We ran mBEEF on Sc3Pd2Ni [P4/mmm] and found that its volume is 17.2 Å³ per atom.
In experiments on SrSiO3 (C2/c), the volume is 14.92 Å³/atom (293 K, diffraction). When cubic perovskite SrSiO3 is calculated with DFT (r2SCAN), the volume is 9.8 Å³ per atom.